Computed values

compound  space group  case  observed  functional  remark  result
Ca1 In2 Se4  I422  -  -  PET-OMat-S (machine-learned potential)  -  volume 28.5 Å³ per atom
ordered Hf₀.₂₅Zr₀.₇₅C  I4/mmm  -  -  optB88-vdW  -  DOS within ~0.2 eV of E_F 0.141 states/eV per atom
ordered W₁.₅Mo₀.₅Ru  Cmmm  -  -  PET-OMAD-S (machine-learned potential)  -  volume 15.0 Å³ per atom
F1 S1 Y1  P4/nmm  -  -  r2SCAN  -  formation enthalpy -2.97 eV per atom
Ba4 Cl1 F7  Pm  -  -  PBEsol  -  volume 20.2 Å³ per atom
Ca2 Cl3 F1  Pmn2₁  -  -  PET-MAD-S 1.6 (machine-learned potential)  -  θ_D from elastic constants 315.8 K
Ag5 La1  F-43m  -  -  MN15-L  -  DOS within ~0.2 eV of E_F 0.466 states/eV per atom
Al1 La3 Zn2  P4/mmm  -  -  HSE03  -  DOS within ~0.2 eV of E_F 0.933 states/eV per atom
Ba2 In1 Ni2  R-3m  pressure: 2 GPa  -  r2SCAN  without LO-TO splitting  highest Γ-point phonon frequency 230 cm^-1
Pb1 Sn1 Te2  R3m  ε_[1-100] = -2.4%, uniaxial  -  optB88-vdW  -  volume 34.8 Å³ per atom
2H-MoTe₂  -  (0001) plane strained biaxially by -1%  unstrained MoTe2 (P63/mmc): highest zone-centre phonon = 290 cm⁻¹ (micro-Raman)  r²SCAN+rVV10  without LO-TO splitting  highest Γ-point phonon frequency 294 cm^-1
Mg2 Pb2 Sr1  I4/mmm  -  -  r2SCAN  doubtful  DOS within ~0.2 eV of E_F 0.402 states/eV per atom